Calculated properties

DFT (PBEsol) gives Al₂InAg₃Se₆ (space group I4̄) a mean atomic volume of 25 Å^3/atom. vdW-DF3-opt1 predicts that Nb7Pt (space group I4/mmm) has a mean atomic volume of 17 Å^3/atom. HSE06+D3(BJ) gives C10H12O8 (space group P-1) (remark: doubtful: the cell isn't fully relaxed) a mean atomic volume of 10 Å^3/atom. In the lab, C10H12O8 (P-1) shows a volume of 9.75 Å³/atom (110 K, diffraction). SOGGA predicts that ordered Mg₀.₅Cd₀.₅Te (space group Amm2) has a mean atomic volume of 33 Å^3/atom. mBEEF predicts that calcium orthostannate (space group I4/mmm) has a mean atomic volume of 14 Å^3/atom. Measurements on Ca2SnO4 (Pbam) find a volume of 13.02 Å³/atom (diffraction). r2SCAN meta-GGA gives CoTaScSi₂ (space group C2/m) (-1% biaxial strain in the (010) plane) a mean atomic volume of 15 Å^3/atom. r2SCAN meta-GGA gives PtBa₂ (space group R3̄m) a mean atomic volume of 46 Å^3/atom. SevenNet-l3i5 (machine-learned potential) predicts that V₂ScB₆ (space group P6/mmm) has a mean atomic volume of 8 Å^3/atom. MACE-MPA-0 (machine-learned potential) predicts that Fe₆Ta₇ (space group R3̄m) has a mean atomic volume of 15 Å^3/atom. r2SCAN meta-GGA gives Ag2Ta2Se5S (space group Cm) a mean atomic volume of 21 Å^3/atom. DFT (PBEsol) predicts that Pb₃Hg₂S₃Se₂ (space group Imm2) has a mean atomic volume of 25 Å^3/atom. HSE06 hybrid DFT predicts that GaPt₂PdSc₄ (space group R3̄m) has a mean atomic volume of 18 Å^3/atom. DFT (PBEsol) predicts that Pt₄Nb₃HfSi₄ (space group Pm) has a mean atomic volume of 15 Å^3/atom. PET-OMat-S (machine-learned potential) predicts that SnNb₂Ti (space group P4₂/mmc) has a mean atomic volume of 19 Å^3/atom. DFT (PBEsol) gives HgGeSe (space group Pmn21) a mean atomic volume of 25 Å^3/atom. DFT (PBEsol) gives Ta8NbV5 (space group Pm) a mean atomic volume of 16 Å^3/atom.